Relaxed structures from a DFT study of Mo on Ba's site in BaTiO3 (P4mm)

They can include metastable forms and reference structures, such as a clean host or a free molecule. Learned potentials proposed many of the starting structures, and made any amorphous part.

A periodic cell (Ba11MoO36Ti12), relaxed in r2SCAN with forces of up to 0.21 eV/Å left:
60
Lattice="-3.972 -7.944 -4.1134 3.972 -7.944 4.1134 -7.944 3.972 4.1134" pbc="T T T"
Ti -5.878 -5.995 -2.168
O -1.935 -11.942 -1.973
O -1.943 -7.946 -1.953
O -7.966 -5.919 -1.982
O -3.971 -5.934 -1.967
O -1.98 -4.01 -1.973
O -3.943 -9.947 -1.908
O -5.974 -7.92 -1.91
Ba -3.961 -11.894 -0.018
Ba -7.942 -7.928 -0.007
Ba -3.974 -7.942 0.003
Ba -7.987 -3.983 -0.005
Ba -3.968 -3.973 -0.013
O -1.705 -1.715 0.017
O -2.005 -13.911 0.142
O -9.952 -5.974 0.134
O -1.979 -5.977 0.117
O -5.975 -1.982 0.095
O -5.998 -9.953 0.179
O -1.981 -9.926 0.161
O -5.949 -5.955 0.161
Ti -2.007 -5.976 1.95
Ti -10.002 -5.846 1.943
Ti -9.989 -1.973 1.935
Ti -6.012 -1.979 1.941
Ti -1.925 -1.894 1.909
Ti -1.905 -9.965 1.996
Ti -5.935 -9.906 2.03
Ti -6.011 -5.913 2.007
O -1.954 -3.908 2.016
O -3.869 -1.96 1.991
O -1.99 -11.918 2.13
O -4.062 -10.008 2.131
O -0.02 -9.941 2.142
O -6.033 -8.003 2.137
O -1.996 -7.935 2.129
O -3.948 -5.965 2.106
O -7.92 -5.946 2.127
O -0.003 -5.926 2.099
O -5.935 -3.956 2.096
O -7.894 -1.987 2.105
O -5.906 -0.016 2.09
O 1.861 -7.867 2.164
Ba -3.934 -3.926 3.943
Ba -7.94 -7.948 4.116
Ba -3.984 -7.933 4.085
Ba -0.003 -7.93 4.099
Ba -7.935 -3.973 4.097
Ba -7.942 -0.009 4.101
O -5.937 -9.905 4.241
O -5.9 -5.908 4.199
O -1.959 -5.92 4.227
O -5.919 -1.964 4.219
Ti -1.904 -6.014 6.074
Ti -5.894 -5.918 6.093
Ti -6.017 -1.899 6.078
O -3.882 -6.098 6.264
O -2.259 -4.049 6.365
O -4.054 -2.268 6.377
Mo -4.263 -4.271 7.086

A periodic cell (Ba11MoO36Ti12, atomic moments summing to 1.9 μB), relaxed in r2SCAN with forces of up to 0.17 eV/Å left:
60
Lattice="-3.972 -7.944 -4.1134 3.972 -7.944 4.1134 -7.944 3.972 4.1134" pbc="T T T"
Ti -5.922 -6.012 -2.203
Ti -2.07 -9.866 -2.126
O -3.985 -9.965 -1.954
O -5.978 -7.94 -1.994
O -3.979 -5.924 -1.967
O -1.984 -7.945 -1.895
Ba -0.021 -11.948 -0.022
Ba -3.997 -7.935 -0.048
Ba -7.901 -3.982 -0.014
Ba -3.982 -3.971 -0.033
Ba -0.031 -3.943 -0.022
O -2.018 -13.885 0.088
O -6.008 -9.9 0.134
O -2.008 -9.947 0.097
O -5.973 -5.979 0.136
O -2 -5.946 0.081
O -10.099 -5.695 0.076
O -5.967 -1.967 0.108
O -2.005 -1.99 0.073
Ti -5.914 -9.852 1.947
Ti -2.032 -5.966 1.94
Ti -1.984 -1.946 1.898
Ti -1.998 -9.951 1.951
Ti -5.999 -5.94 1.971
Ti -9.99 -2.037 1.986
Ti -5.973 -2.011 1.959
O -9.875 -0.008 2.041
O -5.891 -11.918 2.083
O -2.013 -11.911 2.098
O -0.003 -9.954 2.093
O -4.004 -9.902 2.125
O -9.887 -7.938 2.052
O -1.986 -7.938 2.089
O 1.888 -7.947 2.071
O -3.99 -5.985 2.098
O -7.962 -5.94 2.078
O -0.004 -5.935 2.103
O -5.955 -3.967 2.092
O -2.015 -3.965 2.091
O -7.96 -2.003 2.065
O -3.999 -1.947 2.088
O -6.033 0.032 2.133
O -4.004 1.948 2.114
O -6.029 -7.973 2.152
Ba -3.984 -3.959 4.036
Ba -3.993 -7.954 4.088
Ba 0.021 -7.958 4.065
Ba -7.955 -3.97 4.089
Ba -0.016 -3.977 4.061
Ba -4.003 0.01 4.09
O -6.122 -10.201 4.191
O -5.941 -5.951 4.224
O -2.023 -5.979 4.221
O -5.948 -1.986 4.227
Ti -1.923 -6.04 6.047
Ti -6.008 -5.922 6.088
Ti -6.02 -2.021 6.091
O -3.957 -5.672 6.347
O -3.964 -2.276 6.363
Mo -3.377 -3.979 7.527

A periodic cell (Ba11MoO36Ti12, atomic moments summing to 3.6 μB), relaxed in r2SCAN with forces of up to 0.14 eV/Å left:
60
Lattice="-3.972 -7.944 -4.1134 3.972 -7.944 4.1134 -7.944 3.972 4.1134" pbc="T T T"
Ti -5.905 -6.01 -2.206
Ti -2.063 -9.869 -2.124
O -3.993 -9.958 -1.962
O -5.976 -7.937 -2.007
O -3.988 -5.93 -1.978
O -1.989 -7.946 -1.884
Ba -3.992 -7.927 -0.047
Ba -7.909 -3.982 -0.023
Ba -3.978 -3.972 -0.036
Ba -0.022 -3.943 -0.018
O -2.017 -13.889 0.084
O -2.007 -9.95 0.095
O -6.002 -9.892 0.119
O -5.974 -5.981 0.133
O -1.998 -5.943 0.086
O -10.102 -5.693 0.084
O -5.97 -1.969 0.108
O -2.008 -1.99 0.076
Ti -5.91 -9.852 1.937
Ti -1.977 -9.946 1.949
Ti -2.021 -5.961 1.948
Ti -1.971 -1.948 1.907
Ti -5.996 -5.937 1.97
Ti -9.976 -2.038 1.988
Ti -5.968 -2.013 1.961
O -9.88 -0.013 2.048
O -5.907 -11.917 2.08
O -2.02 -11.914 2.099
O -0.01 -9.96 2.09
O -4.011 -9.903 2.112
O -6.033 -7.98 2.147
O -9.885 -7.931 2.051
O -1.987 -7.945 2.085
O 1.874 -7.946 2.075
O -3.996 -5.989 2.1
O -7.953 -5.936 2.08
O -0.009 -5.931 2.101
O -5.952 -3.969 2.089
O -2.022 -3.965 2.097
O -7.957 -2.009 2.069
O -4.011 -1.943 2.093
O -6.042 0.036 2.133
O -4.016 1.946 2.107
Ba -3.983 -3.959 4.048
Ba -7.958 -7.975 4.089
Ba -4.001 -7.959 4.09
Ba 0.017 -7.963 4.067
Ba -7.949 -3.971 4.088
Ba -0.004 -3.977 4.057
Ba -4.01 0.014 4.092
O -6.122 -10.2 4.199
O -5.942 -5.951 4.228
O -2.019 -5.986 4.209
O -5.95 -1.988 4.228
Ti -1.924 -6.04 6.04
Ti -5.998 -5.918 6.091
Ti -6.017 -2.02 6.093
O -3.962 -5.674 6.353
O -3.964 -2.27 6.363
Mo -3.381 -3.975 7.551

A periodic cell (Ba11MoO36Ti12, charge +1, atomic moments summing to 0.9 μB), relaxed in r2SCAN with forces of up to 0.12 eV/Å left:
60
Lattice="-3.972 -7.944 -4.1134 3.972 -7.944 4.1134 -7.944 3.972 4.1134" pbc="T T T"
Ti -5.87 -6.008 -2.167
O -1.929 -11.945 -1.982
O -1.948 -7.934 -1.961
O -7.969 -5.91 -1.986
O -3.962 -5.933 -1.972
O -1.98 -3.978 -1.954
O -3.934 -9.937 -1.884
O -5.965 -7.915 -1.884
Ba -3.947 -11.903 -0.025
Ba -7.945 -7.92 -0.015
Ba -3.971 -7.941 0.019
Ba -7.987 -3.98 -0.009
Ba -3.98 -3.987 0.005
O -1.608 -1.613 0.046
O -1.988 -13.967 0.137
O -10 -5.958 0.129
O -1.979 -5.973 0.121
O -5.973 -1.985 0.1
O -6.008 -9.973 0.17
O -1.966 -9.922 0.17
O -5.95 -5.95 0.158
Ti -2.01 -5.985 1.949
Ti -10.005 -5.845 1.94
Ti -9.988 -1.995 1.938
Ti -6.018 -1.982 1.942
Ti -1.925 -9.974 1.996
Ti -5.942 -9.912 2.03
Ti -6.024 -5.922 1.991
O -1.946 -3.894 2.009
O -3.861 -1.952 1.987
Ti -1.925 -1.903 1.971
O -1.982 -11.921 2.117
O -4.062 -10.013 2.125
O -6.042 -8.015 2.124
O -1.99 -7.936 2.135
O 1.971 -7.912 2.078
O -3.948 -5.965 2.115
O 0.021 -5.952 2.092
O -7.932 -5.944 2.108
O -5.941 -3.957 2.104
O -7.898 -1.978 2.11
O -5.938 0.013 2.081
O -0.002 -9.943 2.159
Ba -3.94 -3.933 3.945
Ba -7.953 -7.97 4.1
Ba -3.979 -7.938 4.076
Ba 0.012 -7.94 4.088
Ba -7.942 -3.966 4.092
Ba -7.951 0.003 4.093
O -5.932 -9.893 4.25
O -5.945 -5.951 4.198
O -1.946 -5.902 4.22
O -5.904 -1.952 4.207
Ti -5.956 -5.983 6.062
Ti -1.887 -6.007 6.061
Ti -6.015 -1.887 6.058
O -3.93 -5.977 6.184
O -2.292 -4.051 6.413
O -4.059 -2.298 6.416
Mo -4.278 -4.279 7.19

A periodic cell (Ba11MoO36Ti12, charge +1, atomic moments summing to 2.8 μB), relaxed in r2SCAN with forces of up to 0.20 eV/Å left:
60
Lattice="-3.972 -7.944 -4.1134 3.972 -7.944 4.1134 -7.944 3.972 4.1134" pbc="T T T"
Ti -2.104 -9.862 -2.091
Ti -5.881 -6.006 -2.148
O -2.015 -11.864 -2.002
O -7.979 -5.88 -1.957
O -3.965 -5.913 -1.952
O -2 -3.934 -1.967
O -5.977 -7.872 -1.911
O -1.965 -7.897 -1.926
O -3.953 -9.886 -1.82
Ba -3.974 -11.904 0.007
Ba -0.043 -11.897 -0.008
Ba -7.973 -7.926 0.016
Ba -3.997 -7.917 0.046
Ba -0.025 -7.924 0.006
Ba -8.007 -3.962 0.008
Ba -3.98 -3.958 0.032
Ba -0.004 -4.019 0.017
O -10.209 -5.775 0.133
O -5.96 -1.962 0.136
O -1.683 -1.789 0.144
O -1.981 -13.863 0.153
O -5.979 -9.922 0.172
O -1.973 -9.898 0.161
O -5.956 -5.918 0.157
O -1.986 -5.942 0.16
Ti -10.012 -2.034 1.947
Ti -2.07 -9.958 2.016
Ti -6.071 -9.895 2.035
Ti -2.028 -5.99 1.996
Ti -6.028 -5.948 1.986
Ti -6.018 -2.01 1.973
Ti -1.965 -1.963 2.032
O -3.979 -9.958 2.143
O -7.933 -9.787 2.127
O 0.071 -6.008 2.137
O -7.965 -5.927 2.076
O -3.944 -5.915 2.15
O -5.953 -3.932 2.135
O -1.924 -3.905 2.103
O -7.915 -1.953 2.119
O -3.885 -1.962 2.062
O -5.916 0.036 2.142
O -1.954 -11.859 2.154
O 0.059 -9.855 2.175
O -5.943 -7.904 2.15
O -1.994 -7.908 2.163
Ba 0.07 -7.951 4.108
Ba -3.994 -7.941 4.11
Ba -3.978 -3.945 4.079
O -5.979 -9.9 4.246
O -5.989 -5.919 4.242
O -1.956 -5.924 4.242
O -5.931 -1.999 4.271
Ti -6.045 -6.025 6.067
Ti -1.899 -6.019 6.063
Ti -5.961 -1.947 6.125
O -3.962 -5.997 6.226
O -5.661 -3.955 6.398
O -2.258 -3.963 6.385
Mo -3.976 -4.564 7.593

A periodic cell (Ba11MoO36Ti12, charge +2, atomic moments summing to 1.8 μB), relaxed in r2SCAN with forces of up to 0.14 eV/Å left:
60
Lattice="-3.972 -7.944 -4.1134 3.972 -7.944 4.1134 -7.944 3.972 4.1134" pbc="T T T"
Ti -5.872 -6.018 -2.163
O -1.935 -11.961 -1.999
O -1.953 -7.931 -1.973
O -7.98 -5.91 -1.992
O -3.952 -5.925 -1.979
O -1.961 -3.933 -1.967
O -3.927 -9.941 -1.864
O -5.96 -7.906 -1.866
Ba -0.041 -11.968 -0.034
Ba -3.975 -7.939 0.012
Ba -7.98 -3.985 -0.015
Ba -3.995 -3.983 0.005
O -1.97 -13.993 0.138
O -1.981 -5.969 0.115
O -10.032 -5.936 0.125
O -5.953 -5.947 0.138
O -5.971 -1.987 0.108
O -1.562 -1.567 0.074
O -6.008 -9.983 0.187
O -1.964 -9.927 0.161
Ti -2.031 -5.977 1.943
Ti -10.017 -5.872 1.938
Ti -9.991 -2.051 1.936
Ti -6.025 -1.996 1.943
Ti -1.922 -1.895 1.947
Ti -1.995 -9.973 1.978
Ti -5.935 -9.895 2.02
Ti -6.041 -5.93 1.962
O -1.937 -3.905 2.005
O -3.852 -1.948 1.985
O -1.973 -11.906 2.108
O -4.029 -9.999 2.118
O 0.035 -9.917 2.146
O -6.033 -8.01 2.115
O -1.99 -7.943 2.127
O -3.949 -5.967 2.109
O 0.045 -5.994 2.091
O -7.94 -5.949 2.088
O -5.947 -3.963 2.106
O -7.904 -1.977 2.113
O -5.972 0.032 2.09
Ba -3.947 -3.949 3.964
Ba 0.018 -7.95 4.079
Ba -3.963 -7.939 4.076
Ba -7.957 -3.964 4.088
Ba 0.011 -3.978 4.077
Ba -7.958 0.02 4.087
Ba -3.984 0.015 4.088
O -5.986 -5.989 4.185
O -1.963 -5.9 4.234
O -5.899 -1.975 4.214
O -5.93 -9.897 4.256
Ti -6.048 -6.064 5.995
Ti -1.894 -6.016 6.066
Ti -6.03 -1.906 6.053
O -3.998 -5.841 6.22
O -5.834 -3.999 6.227
O -2.271 -4.027 6.459
O -4.023 -2.279 6.458
Mo -4.166 -4.172 7.286

A periodic cell (Ba25MoO78Ti26, charge +2, atomic moments summing to 1.8 μB), relaxed in r2SCAN:
130
Lattice="11.9159 3.972 0 0 11.9159 -4.1134 3.972 0 12.3402" pbc="T T T"
Ti 5.916 9.93 -2.152
Ti 1.906 10.022 -2.158
Ti 9.915 10.018 -2.176
O 9.972 11.929 -2.104
O 8.074 13.917 -2.122
Ti 10.001 14.051 -2.148
O 0.014 5.94 -2.008
O 1.991 7.908 -2.008
O 5.971 7.919 -2.006
O 3.993 9.927 -2.02
O 7.987 9.909 -2.012
O 2.019 11.923 -1.96
O 5.996 11.911 -2.005
O 11.949 13.881 -1.882
Ba 7.969 11.929 -0.063
Ba 3.965 3.972 -0.008
Ba 7.941 3.974 -0.02
Ba 3.966 7.941 -0.032
Ba 7.949 7.941 -0.03
Ba 11.909 7.918 -0.011
Ba 3.98 11.911 -0.032
Ba 11.919 11.906 -0.013
O 2.008 1.997 0.139
O 5.953 1.974 0.1
O 9.966 5.848 0.123
O 1.986 5.936 0.101
O 5.967 5.954 0.104
O 2.004 9.927 0.119
O 5.972 9.919 0.097
O 9.939 9.941 0.091
O 9.932 13.906 0.098
Ti 1.912 1.95 1.936
Ti 5.912 1.985 1.941
Ti 1.997 5.917 1.942
Ti 5.988 5.949 1.942
Ti 9.975 5.923 1.936
Ti 1.989 9.886 1.943
Ti 5.975 9.907 1.932
Ti 9.934 9.903 1.929
Ti 9.938 13.89 1.938
O 4.02 1.978 2.106
O 1.996 3.978 2.117
O 5.984 3.964 2.096
O 3.977 5.957 2.101
O 7.952 5.952 2.095
O 11.931 5.988 2.147
O 1.987 7.947 2.098
O 5.971 7.944 2.104
O 9.937 7.941 2.071
O 3.986 9.925 2.097
O 7.951 9.926 2.092
O 11.914 9.924 2.102
O 5.973 11.922 2.076
O 9.925 11.926 2.098
O 11.908 13.905 2.101
O 9.944 4.003 2.239
Ba 3.978 11.906 3.975
Ba 11.893 11.874 4.048
Ba 3.978 3.956 4.067
Ba 7.944 3.975 4.091
Ba 11.933 3.991 4.128
Ba 3.991 7.914 4.056
Ba 7.972 7.924 4.062
Ba 11.916 7.944 4.091
Ba 7.965 11.905 4.051
O 1.992 1.992 4.241
O 5.998 1.988 4.205
O 5.962 5.956 4.241
O 9.919 9.924 4.244
O 13.91 9.944 4.249
O 5.965 9.961 4.245
O 13.883 13.875 4.2
O 9.934 5.98 4.261
O 9.931 13.893 4.256
Ti 5.972 1.953 6.035
Ti 13.803 13.796 6.011
Ti 5.973 5.902 6.075
Ti 13.905 5.924 6.067
Ti 9.928 5.952 6.086
Ti 6.039 9.856 6.073
Ti 9.987 9.924 6.082
Ti 13.939 9.862 6.083
Ti 9.897 13.883 6.087
O 3.991 2 6.202
O 7.937 1.996 6.231
O 5.959 3.981 6.231
O 9.926 3.98 6.229
O 13.903 3.985 6.221
O 3.969 5.968 6.231
O 7.931 5.977 6.234
O 11.922 5.978 6.242
O 5.925 7.981 6.227
O 9.904 7.972 6.247
O 13.905 7.969 6.225
O 11.906 9.947 6.223
O 3.945 10.049 6.238
O 7.894 9.998 6.241
O 9.939 11.926 6.235
O 13.921 11.962 6.268
O 11.942 13.921 6.253
O 5.651 11.848 6.477
Mo 3.772 11.724 7.285
Ba 3.985 3.976 8.193
Ba 7.929 3.96 8.202
Ba 11.893 3.977 8.18
Ba 7.936 7.949 8.221
Ba 11.897 7.949 8.204
Ba 3.973 7.966 8.206
Ba 7.907 11.901 8.233
Ba 11.892 11.905 8.226
O 13.943 5.954 8.35
O 9.937 9.938 8.344
O 13.907 9.914 8.326
O 14.298 14.309 8.303
O 5.907 1.905 8.425
O 5.957 5.948 8.351
O 9.918 5.947 8.352
O 5.869 9.944 8.368
Ti 5.908 6.033 10.196
Ti 9.861 5.951 10.191
Ti 13.826 6.036 10.18
O 7.898 1.897 10.349
Ti 5.974 2.015 10.254
O 5.884 3.869 10.349
O 9.909 3.941 10.347
O 14.027 3.945 10.344
O 7.95 5.916 10.339
O 11.952 5.905 10.33
O 13.966 7.883 10.345
O 3.925 1.683 10.566

A periodic cell (Ba11MoO36Ti12, charge +3, atomic moments summing to 0.9 μB), relaxed in r2SCAN:
60
Lattice="-3.972 -7.944 -4.1134 3.972 -7.944 4.1134 -7.944 3.972 4.1134" pbc="T T T"
Ti -5.849 -6.068 -2.191
O -5.952 -7.927 -1.992
O -7.995 -5.952 -1.971
O -3.945 -5.931 -1.985
O -3.958 -9.991 -1.806
Ti -2.087 -9.83 -1.79
O -1.908 -7.923 -1.814
Ba -0.001 -11.976 0.004
Ba -4.009 -7.905 0.011
Ba -7.999 -4.004 -0.018
Ba -3.956 -3.996 -0.015
O -5.963 -1.969 0.045
O -2.011 -13.856 0.13
O -1.953 -9.956 0.055
O -5.97 -5.968 0.12
O -1.942 -5.929 0.104
O -1.86 -2.008 0.105
O -6.032 -9.911 0.18
O -10.775 -5.126 0.205
Ti -2.038 -6.001 1.933
Ti -6.065 -5.929 1.937
Ti -5.984 -2.024 1.923
Ti -1.947 -2.005 1.916
Ti -5.92 -9.842 1.981
O -9.86 -7.941 2.045
O -7.984 -5.943 2.007
Ti -9.957 -2.062 1.969
O -3.937 -1.98 2.037
O -1.969 -11.852 2.12
O -3.987 -9.954 2.095
Ti -2.013 -9.972 2.095
O 0.05 -9.911 2.103
O -6.028 -7.976 2.134
O -1.971 -7.972 2.064
O -3.942 -5.986 2.083
O 0.119 -6.027 2.092
O -5.958 -3.97 2.058
O -1.936 -3.98 2.107
O -7.861 -1.983 2.107
O -9.864 0.012 2.09
O -5.961 0.025 2.132
O -7.86 -10.243 2.404
Ba -3.97 -3.967 3.914
Ba -4.003 -7.958 4.071
Ba 0.128 -8.004 4.057
O -1.903 -6.041 4.091
Ba -0.002 -3.99 4.118
Ba -7.903 -3.94 4.136
Ba -7.922 0.002 4.116
Ba -3.965 -0.023 4.063
O -5.97 -5.937 4.218
O -5.911 -10.003 4.265
O -5.844 -2.042 4.291
Ti -1.854 -6.1 5.86
Ti -6.034 -6.066 6.053
O -3.898 -5.873 6.144
Ti -5.984 -1.916 6.125
O -2.096 -4.046 6.159
O -5.631 -4.055 6.454
Mo -3.741 -4.236 7.201

A periodic cell (Ba25MoO78Ti26, charge +1, atomic moments summing to 2.8 μB), relaxed in r2SCAN:
130
Lattice="11.9159 3.972 0 0 11.9159 -4.1134 3.972 0 12.3402" pbc="T T T"
Ti 5.93 9.93 -2.168
Ti 9.915 9.937 -2.161
O 1.985 7.965 -2.053
O 3.963 9.932 -2.073
Ti 1.887 9.986 -2.125
O 9.967 11.935 -2.056
O 8.027 13.905 -2.084
Ti 9.969 13.951 -2.13
O 0.02 5.942 -2.012
O 5.986 7.933 -2.008
O 7.966 9.937 -2.012
O 2.007 11.93 -1.951
O 5.976 11.916 -2.012
O 11.933 13.894 -1.863
Ba 3.969 3.972 -0.018
Ba 7.987 3.964 -0.021
Ba 3.971 7.944 -0.042
Ba 7.952 7.937 -0.035
Ba 11.915 7.937 -0.02
Ba 3.976 11.914 -0.036
Ba 7.958 11.917 -0.05
Ba 11.919 11.895 -0.014
O 1.978 1.988 0.106
O 5.962 1.976 0.098
O 5.973 5.948 0.098
O 1.992 5.964 0.102
O 9.951 5.957 0.104
O 2.006 9.93 0.103
O 5.954 9.926 0.093
O 9.938 9.937 0.095
O 9.927 13.906 0.101
Ti 1.916 1.942 1.914
Ti 5.916 1.981 1.935
Ti 1.999 5.927 1.944
Ti 5.991 5.946 1.934
Ti 9.981 5.903 1.908
Ti 1.988 9.908 1.946
Ti 5.964 9.912 1.932
Ti 9.933 9.897 1.936
Ti 9.933 13.887 1.946
O 4.001 1.982 2.089
O 1.99 3.974 2.098
O 5.981 3.962 2.098
O 3.979 5.951 2.098
O 7.95 5.955 2.09
O 11.925 5.987 2.134
O 5.969 7.941 2.096
O 1.996 7.95 2.105
O 9.944 7.956 2.095
O 3.984 9.931 2.104
O 7.95 9.927 2.09
O 11.923 9.934 2.107
O 5.97 11.918 2.091
O 9.927 11.925 2.105
O 11.92 13.901 2.096
O 9.935 3.993 2.16
Ba 3.975 11.909 4.049
Ba 3.972 3.953 4.062
Ba 7.949 3.969 4.078
Ba 11.914 3.995 4.111
Ba 3.982 7.913 4.053
Ba 7.985 7.912 4.054
Ba 11.921 7.938 4.082
Ba 7.958 11.914 4.059
Ba 11.901 11.895 4.057
O 1.99 1.993 4.247
O 5.98 1.984 4.217
O 5.968 5.954 4.234
O 5.985 9.932 4.215
O 9.92 9.926 4.25
O 13.907 9.928 4.24
O 13.893 13.906 4.217
O 9.937 5.964 4.257
O 9.939 13.889 4.251
Ti 6.05 9.843 6.034
Ti 13.821 13.816 6.04
Ti 5.964 1.955 6.054
Ti 5.977 5.901 6.066
Ti 9.93 5.949 6.083
Ti 13.903 5.93 6.071
Ti 9.986 9.924 6.088
Ti 13.925 9.876 6.074
Ti 9.847 13.885 6.094
O 3.988 1.987 6.216
O 7.945 1.993 6.221
O 5.959 3.976 6.223
O 9.936 3.969 6.234
O 13.904 3.973 6.217
O 3.975 5.968 6.216
O 7.943 5.952 6.231
O 11.925 5.97 6.24
O 5.983 7.959 6.231
O 9.911 7.957 6.241
O 13.912 7.955 6.235
O 3.983 9.863 6.203
O 11.908 9.923 6.22
O 9.957 11.915 6.236
O 13.891 11.927 6.236
O 7.902 9.984 6.255
O 11.976 13.947 6.253
O 5.673 11.892 6.365
Mo 3.978 11.305 7.55
Ba 7.935 3.949 8.209
Ba 3.976 3.959 8.196
Ba 11.896 3.965 8.19
Ba 3.976 7.883 8.216
Ba 7.95 7.931 8.221
Ba 11.92 7.924 8.217
Ba 7.888 11.908 8.213
Ba 11.912 11.909 8.221
O 5.97 5.943 8.343
O 9.941 9.932 8.332
O 13.902 9.917 8.335
O 5.679 10.095 8.326
O 14.199 14.072 8.327
O 5.962 1.944 8.384
O 9.93 5.948 8.354
O 13.915 5.916 8.373
Ti 5.868 2.012 10.226
Ti 9.918 5.938 10.198
Ti 5.949 5.971 10.185
Ti 13.923 5.977 10.218
O 7.946 1.915 10.347
O 3.982 2.086 10.32
O 5.988 3.964 10.345
O 9.917 3.954 10.345
O 11.962 5.881 10.34
O 7.961 5.959 10.339
O 13.897 7.937 10.338
O 14.204 3.95 10.477

A periodic cell (Ba11MoO36Ti12, charge +1, atomic moments summing to 2.8 μB), relaxed in r2SCAN with forces of up to 0.15 eV/Å left:
60
Lattice="-3.972 -7.944 -4.1134 3.972 -7.944 4.1134 -7.944 3.972 4.1134" pbc="T T T"
Ti -5.945 -6.072 -2.114
O -1.943 -11.968 -1.985
O -1.973 -7.954 -1.976
O -3.953 -5.936 -1.954
O -1.949 -3.942 -1.985
O -3.933 -9.965 -1.95
O -5.945 -7.94 -1.855
Ba -3.995 -7.966 0.006
Ba -7.966 -3.993 -0.023
Ba -4.015 -3.982 -0.001
Ba -0.044 -3.913 -0.039
O -5.99 -9.966 0.129
O -1.983 -9.943 0.129
O -9.932 -5.965 0.107
O -5.965 -5.96 0.112
O -1.987 -5.968 0.119
O -5.98 -2.004 0.112
O -1.827 -1.703 0.103
Ti -2.054 -6.003 1.944
Ti -10.029 -5.892 1.921
Ti -10.023 -2.075 1.926
Ti -5.976 -9.975 1.987
Ti -2.03 -9.997 1.955
Ti -6.045 -5.956 1.966
O -1.993 -3.91 2.039
Ti -6.057 -1.973 1.962
Ti -2.011 -1.965 1.992
O -5.848 -11.936 2.102
O -1.997 -11.949 2.051
O 0.008 -9.967 2.118
O -3.969 -9.931 2.107
O -6.023 -8.013 2.103
O 1.915 -7.953 2.086
O -1.972 -7.934 2.11
O -7.931 -5.966 2.106
O -3.962 -5.982 2.101
O 0.01 -5.936 2.119
O -5.951 -3.986 2.12
O -7.939 -2.006 2.106
O -3.926 -1.95 2.057
O -6.026 0.018 2.101
O -3.942 1.941 2.069
Ba -3.991 -3.976 4.044
Ba -7.976 -8.028 4.073
Ba -3.999 -7.964 4.074
Ba -0.083 -7.953 4.108
Ba -7.971 -3.985 4.081
Ba -0.029 -3.994 4.087
Ba -4.01 0.004 4.089
O -5.965 -9.952 4.231
O 2.141 -6.251 4.213
O -5.968 -5.997 4.207
O -5.962 -1.974 4.203
O -2.034 -5.941 4.256
Ti -6.056 -6.06 6.03
Ti -6.066 -1.909 6.029
Ti -1.994 -5.903 6.105
O -3.99 -2.282 6.348
O -4.001 -5.691 6.351
Mo -4.598 -3.987 7.562
